Computed values

Formula, Symmetry, System, Theory, Remark, Result, experiment
rutile magnesium fluoride, #136, under uniaxial strain of +1.6% in the [110] direction, GGA-PBE, without LO-TO splitting, top optical phonon 485 cm⁻¹, unstrained MgF2 (P42/mnm): highest zone-centre phonon = 515 cm⁻¹ (polarized Raman scattering at room temperature)
Zn2SSe, #156, -, PET-OMat-S (machine-learned potential), -, volume 21.9 Å³ per atom, -
TiSi2O6, C2, +0.8% biaxial strain in the (001) plane, PET-MAD-S 1.6+D3(BJ) (machine-learned potential), -, volume 14.1 Å³ per atom, -
sodium lanthanum sulfide, #141, starting from the Fdd2 phase, PBE+D3(BJ), doubtful: it includes the strain energy of another functional's geometry, energy relative to the I41/amd structure 0.09 meV/atom, -